DFT results

DFT (PBEsol) run on trigonal Co₃PdCu₂ (#156) finished: calculated energy band gap = 0.00 eV
DFT (LDA) run on TiMo (Cmmm), +2% uniaxial strain along [001] finished: cell length a = 3.088 Å, unit-cell parameter b = 4.558 Å, c = 4.287 Å, density ρ = 7.914 g/cm^3, mean nearest-neighbour (NN) spacing = 2.642 Å, smallest first-neighbour distance of titanium = 2.642 Å
CHGNet 0.3.0 (machine-learned potential) run on Ta2GeTe (Imm2), -1.5% biaxial strain in the (010) plane (remark: doubtful: it relaxed to a cell whose proportions differ from the given one's by over 8%) finished: average volume per atom = 20.5 Å^3/atom
DFT (PBEsol) run on monoclinic Li₂TaNbO₆ (#5) finished: smallest first-neighbour distance of oxygen = 1.949 Å, d_max from O to its first coordination shell = 2.087 Å
DFT (PBEsol) run on GaB3SbAs3 (R3m) finished: average volume per atom = 16.9 Å^3/atom
PBE+D3(BJ) run on hexagonal NbW₃S₈ (#187) (remark: doubtful: the average over energy may be far from the value at the Fermi level itself, and can even change the other way) finished: electronic density of states near the Fermi level (within about 0.4 eV) = 0.188 states/eV per atom
PBE+U run on tetragonal Ca₃VO₄F (#140) finished: average volume per atom = 13.2 Å^3/atom
DFT (PBE) run on orthorhombic Co₃Ni₂Si₁₀ (#71) finished: average volume per atom = 13.0 Å^3/atom
DFT (LDA) run on orthorhombic RuCoPtSi₆ (#44) finished: electronic density of states near the Fermi level (within about 0.2 eV) = 0.370 states/eV per atom
CHGNet 0.3.0 (machine-learned potential) run on SiO2 (Ima2), +2% biaxial strain in the (001) plane finished: average volume per atom = 19.3 Å^3/atom; vs lab value: unstrained SiO2 (P3121): volume 12.58 Å³/atom (diffraction)
DFT (PBEsol) run on monoclinic HfZr₂TiO₈ (#6), +0.5% uniaxial strain parallel to [001] finished: average volume per atom = 19.8 Å^3/atom
HSEsol run on rhombohedral MgSnN₂ (#160) finished: calculated energy band gap = 0.64 eV; vs lab value: MgSnN2 (alloy, Fm-3m): band gap 2.3 eV
PET-OMAD-S (machine-learned potential) run on trigonal HgS (#154) finished: lowest Γ-point phonon frequency excluding acoustic modes (imaginary reported as negative) = 32.61 cm-1
hybrid DFT (HSE06) run on hexagonal WSi₂, -1.5% isotropic strain within the (0001) plane finished: calculated energy band gap = 0.57 eV; vs lab value: WSi2 (hexagonal, P6222): band gap 0.4 eV (film, from temperature dependence of resistivity, resistivity versus temperature)
DFT (PBEsol) run on monoclinic Co₂Ag₃Cu (#10), at 1.5 GPa finished: electronic density of states near the Fermi level (within about 0.2 eV) = 0.920 states/eV per atom, degree of spin polarisation around EF = -67.31 %, maximum local spin moment = 1.708 μB
DFT (LDA) run on simple cubic Sb finished: Fermi-surface average of vF = 16.16 10⁵ m/s, polycrystalline shear modulus in the Voigt-Reuss-Hill approximation = 27.01 GPa, Young's modulus E in the Hill approximation = 71.13 GPa, stiffness matrix element C11 = 160.1 GPa, stiffness matrix element C12 = 16.97 GPa, stiffness matrix element C44 = 12.11 GPa; vs lab value: Sb (R-3m): shear modulus 21 GPa (polycrystal), Young's modulus 80 GPa (293 K)
optB88-vdW run on orthorhombic TiF₂Br₂ (#65), +1.6% isotropic strain within the (010) plane finished: strain energy Es = 5.910 meV atom⁻¹, mean biaxial stress (tension positive) = 2.339 GPa
DFT (PBE) run on orthorhombic Cs₂MnFeS₄ (#44), -2% isotropic strain within the (001) plane (remark: not the ground state) finished: cell length a = 7.059 Å, unit-cell parameter b = 11.91 Å, c = 5.473 Å, density ρ = 3.645 g/cm^3, mean nearest-neighbour (NN) spacing = 2.497 Å, smallest first-neighbour distance of iron = 2.211 Å
WC run on cubic Fe (#225) (remark: doubtful) finished: average volume per atom = 10.1 Å^3/atom; vs lab value: volume 11.58 Å³/atom (diffraction)
vdW-DF-C09 run on monoclinic InGaAl₅As₇ (#8) finished: hole effective mass mh* harmonically averaged over directions = 0.188 m_0
PET-OMat-S (machine-learned potential) run on trigonal InGaAs₂ (#156) finished: lowest Γ-point phonon frequency excluding acoustic modes (imaginary reported as negative) = 43.63 cm-1
PBE+D3(BJ) run on VSe2 (P-3m1), on the lattice of HfSe2 finished: lowest Γ-point phonon frequency excluding acoustic modes (imaginary reported as negative) = -32.94 cm-1
PET-OMat-S (machine-learned potential) run on tetragonal GaBP₂ (#115), Pmm2 chemical order, 67% hetero-pairs finished: average volume per atom = 15.9 Å^3/atom
DFT (r2SCAN) run on trigonal Ag₉InSnBi (#156) (remark: doubtful: it includes the strain energy of another functional's geometry) finished: ΔEf = 0.05 eV per atom
MACE-MPA-0 (machine-learned potential) run on rhombohedral Ga₇AlN₂As₆ (#160) finished: ΔEf = -0.23 eV per atom
DFT (PBEsol) run on orthorhombic LiAuB₂C₂ (#44) finished: average volume per atom = 9.5 Å^3/atom
DFT (PBE) run on rhombohedral BaAl₂TiO₆ (#155) finished: ΔEf = -2.66 eV per atom
hybrid DFT (HSE06) run on monoclinic Sc₂O₃ (#12) finished: calculated energy band gap = 5.58 eV; vs lab value: Sc2O3 (Ia-3): band gap 5.7 eV
DFT (r2SCAN) run on VS₂, 2D slab, +2.4% in-plane biaxial strain (remark: doubtful) finished: electronic density of states near the Fermi level (within about 0.2 eV) = 0.314 states/eV per atom, maximum local spin moment = 1.032 μB
DFT (PBE) run on CdZnO2 (P3m1) finished: average volume per atom = 14.5 Å^3/atom
WC run on trigonal MgZn₂Te₃ (#156) finished: calculated energy band gap = 1.28 eV
MS2 run on orthorhombic NbW₂MoSe₈ (#25), -1.2% uniaxial strain parallel to [001] finished: calculated energy band gap = 0.00 eV